DFT results

GeSi2 (Imma) | PET-MAD-S 1.6 (machine-learned potential) | V/N: 21.0 Å³ per atom
Cd5ZnSSe5 (Pm), +3.6% uniaxial strain along [010] | SevenNet-l3i5 (machine-learned potential) | V/N: 28.4 Å³ per atom
Ga5Al3N8 (Cm), Cm order with 58% unlike pairs | DFT-PBE | V/N: 11.3 Å³ per atom
RuIrGeSi (P4mm) | DFT-r2SCAN | V/N: 13.5 Å³ per atom
alpha-AlCuCl4, ε_[001] = +1%, uniaxial | PBE+D3(BJ) | V/N: 23.7 Å³ per atom; vs experimental value: unstrained AlCuCl4 (Pna21): volume 25.06 Å³/atom (293 K, diffraction)
GeBi2Sb2Te7 (P-3m1, #164), ε_biax = +1.5% in the (0001) plane | rev-vdW-DF2 | V/N: 32.8 Å³ per atom
rock salt CaS (Fm-3m, #225) | DFT-PBEsol | V/N: 22.3 Å³ per atom; vs experimental value: volume 23.03 Å³/atom (diffraction)
Pt2VSe4Te2 (C2/m, #12) | DFT-PBEsol | V/N: 21.8 Å³ per atom
3C-SiC, ε_biax = +1% in the (001) plane | PET-OMat-S (machine-learned potential) | V/N: 10.6 Å³ per atom; vs experimental value: unstrained SiC (F-43m): volume 10.35 Å³/atom (diffraction)
Ti7HfSi7Ge (Pm, #6), under 1.5 GPa pressure | DFT-r2SCAN | V/N: 15.1 Å³ per atom
HfWO5 (Pmn21), -0.5% uniaxial strain along [100] | DFT-PBEsol | V/N: 14.1 Å³ per atom
Ga2AlP3 (P3m1), +2.4% biaxial strain in the (0001) plane | GFN1-xTB (tight binding) | V/N: 22.9 Å³ per atom